First-principles data

Compound	Space group	System	Method	Remark	Result	measured
Cd2Pd5Ni	I4/mmm	-	r2SCAN	-	magnetic moment 0.2 μB/atom	-
PbInScBr6	P312	-	SevenNet-l3i5 (machine-learned potential)	-	elastic constant C44 4.63 GPa; ν_VRH 0.342; speed of sound (longitudinal, polycrystalline) 1.915 km/s; shear sound speed (polycrystalline) 0.939 km/s; Debye temperature from elastic constants 93.13 K	-
copper metavanadate (CuV2O6)	P-1	-2.4% equibiaxial strain in (001), other strain components zero	HSE06	-	magnetic moment 0.1 μB/atom	-
RhCsSe2	R-3m	-	v2-sregTM	-	electron effective mass m* 0.33 m₀	-
AuRuTi4	P4/mmm	-	r2SCAN	-	E_form -0.5 eV atom⁻¹	-
Al4Ru2Ni4Co	P3m1	+1.5% shear, axes [11-20] and [1-100]	PBEsol	-	mean nearest-neighbour distance 2.405 Å; minimum distance from Ni to its nearest neighbors 2.418 Å; maximum first-shell bond length around nickel 2.902 Å	-
TaSn2PtS8	P2/m	+1% biaxial strain in the (001) plane	r²SCAN+rVV10	-	energy difference ΔE with respect to the unstrained lattice 2.186 meV atom⁻¹; mean in-plane stress σ∥ (positive = tensile) 1.605 GPa	-
SrPbCl6	R-3	-	optPBE-vdW	doubtful	mh* (harmonic average over directions) 4.130 m₀	-
FeMnGe	Pmmn	-	LDA (VWN)	-	magnetic moment 1.5 μB/atom	-
Ba2MgSeO6	Fm-3m	+1.2% biaxial strain in the (001) plane	PBEsol	-	calculated band gap 0.8 eV	-
hcp Ni	P63/mmc	-	PET-OMat-S (machine-learned potential)	-	volume per atom 11 Å³/atom	Ni (Fm-3m): volume 10.94 Å³/atom (diffraction)
ordered ZnS0.5Se0.5	I-42d	-	HSE06+BSE	-	n at 589 nm including e–h interaction 2.742	-